Task: estimate the MEAM (force field) result for 21R-silicon carbide (+0.5% uniaxial strain along [0001]).
Answer: volume 10.4 Å³/atom
In experiments on unstrained SiC (P3m1), the volume is 10.34 Å³/atom (diffraction).

Q: What does rev-vdW-DF2 give for NbWTe₄ (P-6m2) (+1% uniaxial strain along [1-100])?
A: The volume is 26.1 Å³/atom.